HSE predicts that Ru on Al's site in alpha-AlF3 [R-3c] has a distance from the Ru atom to its nearest neighbour, F (charge +2) of 1.84 Å, a displacement of the Ru atom from the lattice site (charge +2) of 0.00 Å, a distance from the Ru atom to its nearest neighbour, F (charge +1) of 1.88 Å, a displacement of the Ru atom from the lattice site (charge +1) of 0.00 Å, a distance from the Ru atom to its nearest neighbour, F (charge 0) of 1.96 Å and a displacement of the Ru atom from the lattice site (charge 0) of 0.00 Å.
RPBE//rev-vdW-DF2 predicts that the CHCCHCHCC adsorbate on Mo(110) (remark: the same calculation in rev-vdW-DF2 missed its lab check) has a formation energy (against CH4(g) and H2(g)) of 6.06 eV.
r2SCAN+rVV10 gives octafluorocyclobutane adsorbed on fluorinated monoclinic HfO2(001), with 7.6 bridging F per nm² (molecular adsorption, coverage 0.95 nm⁻²) (remark: one of several forms of this termination; the surface is metastable, as it has a lower form) a net Bader charge on the adsorbate of 0.00 e and a vacuum level shift on adsorption of -0.32 eV.
r2SCAN+rVV10 gives the antipolar Pbca phase of HfO₂ with La and Nb substituted on 6.25% and 6.25% of the cation sites, respectively (fully relaxed, single Hf₂₈La₂Nb₂O₆₄ SQS) an effective coordination number of O of 3.3 and a mean bond length of O of 2.133 Å.
PBEsol ΔSCF on r2SCAN geometries predicts that Cl on O's site next to a vacancy of O in Cu2O [Pn-3m] (charge -1, atom: O with 4 Cu at 1.82 to 1.90 Å, 4.2 Å from the defect) (remark: such values missed their lab check) has a core-level O 1s binding-energy shift (relative to the perfect crystal) of -1.00 eV.
CCSD(T)//ωB97X-D3(BJ) predicts that electron-attachment-induced dissociation of gaseous RuF into Ru⁻ and a neutral fluorine atom (remark: not checked against measurements; includes a large, rough spin-orbit shift; an atom's spin-orbit lowering may be too small) has a thermochemical threshold energy at 0 K of 3.23 eV.
HSE06 + Boltzmann transport with a constant mean free path predicts that hexagonal LaPdPb [#189] (DFT-r2SCAN optimised crystal structure) (remark: the same calculation in r2SCAN missed its lab check; so anisotropic that a polycrystal's value can lie far from the mean) has an apparent carrier density from the size of the mean Hall coefficient at 295 K of 2.19 ×10²² cm⁻³ and a Hall mobility at 295 K per nm of mean free path of 0.704 cm²/(V s).
optB88-vdW//rev-vdW-DF2 predicts that the reaction CH3C(CH)NC(CH3)NC(CH2)CH2* → CH3C(C)NC(CH3)NC(CH2)CH2* + H* on Cu(111) (remark: the same calculation in rev-vdW-DF2 missed its lab check) has an activation barrier from the adsorbed reactant of 1.79 eV.
rev-vdW-DF2 gives the dissociation of adsorbed NH₂ into adsorbed NH and H on Mo/Si-terminated tetragonal MoSi₂(110) (remark: not checked against measurements) a reaction energy (each species adsorbed separately) of -0.24 eV.
transition-state theory on rev-vdW-DF2//r2SCAN+rVV10 predicts that the reaction [C2H3O2]* + MoCl5 → Cl* + [C2H3O2]MoCl4 at a full inhibitor layer of acetic acid (bound by AcOH + OH* → C2H3O2* + H2O; 0.7 per nm²) on methylated a-SiO₂ (SiOCH model) with 2.8 Si-CH₃ and 1.4 OH per nm² (A = 1.45 nm², P = 10 Pa) (remark: not checked against measurements; from a constrained structure, not a true saddle; one patch of a glass that a learned potential made; the slab may have a lower form; with estimated vibrations) has a Arrhenius activation energy of the reaction from the adsorbed state (400 °C) of 1.08 eV, a log10 of the rate constant of the reaction from the adsorbed state in s⁻¹ (400 °C) of 3.7, a log10 of the reverse rate constant in s⁻¹ (400 °C) of 6.5 and a log10 of the reaction probability per collision (400 °C) of -10.5.
r2SCAN-D4//ωB97X-D3(BJ) predicts that the gas-phase ligand exchange Pt(acac)2 + Si2H6 → PtH(acac) + CH3C(O)CHC(CH3)OSiH2SiH3 (acac: acetylacetonate) (remark: not checked against measurements) has a transition-state enthalpy at 298 K (relative to the separated reactants, singlet path, step 2 of 2) of 32.4 kJ/mol.
r2SCAN+rVV10//rev-vdW-DF2 gives tetragonal ZrAl₃ a formation energy of -0.54 eV/atom. Measurements on it find a formation enthalpy of -206.4 kJ/mol (D023 tetragonal (tI16), 298 K, solution calorimetry in liquid Al).
r2SCAN on HSE06 geometries gives Cu_Zr in monoclinic ZrO₂ [#14] (charge -2, spin 1/2, about C1 symmetry, nucleus: O with 1 Cu at 1.94 Å and 2 Zr at 2.01 to 2.11 Å, 1.94 Å from the atom with the most spin) (remark: in a test radical the isotropic part was over 25% off the all-electron value) an isotropic ¹⁷O hyperfine coupling a of -48.4 MHz and an axial ¹⁷O hyperfine coupling b (A∥ = a + 2b) of -14.1 MHz.
GGA-PBEsol gives the Σ27 (552)[1-10] symmetric tilt grain boundary in fcc Al (remark: the same calculation in r2SCAN missed its lab check) a grain boundary energy of 0.553 J/m².
r2SCAN-D4//PBE0-D3(BJ) predicts that the gas-phase reaction PH2(tBu) + HF → PH2F + isobutane (remark: not checked against measurements; the barrier from the reactants' complex may be much higher) has an activation enthalpy at 298 K (one step, from separated reactants) of 234.8 kJ/mol.
ωB97M-V/SMD//B3LYP-D4 predicts that the aqueous cleavage of the Ge-N bond of Ge(OH)3-NHGeH3 (a cluster model of germanium oxynitride) by OH⁻ (3 further explicit waters, etchant at 1 mol/L, associative path) (remark: this method missed its lab check) has a Gibbs energy barrier at 25 °C (largest rise from the reactants or any minimum reached first) of 31.9 kJ/mol, a log10 of the Eyring rate per bond in s⁻¹ (25 °C, 1 mol/L of etchant) of 7.2 and a log10 of the second-order Eyring rate constant per bond in L mol⁻¹ s⁻¹ (25 °C, dilute limit) of 7.2.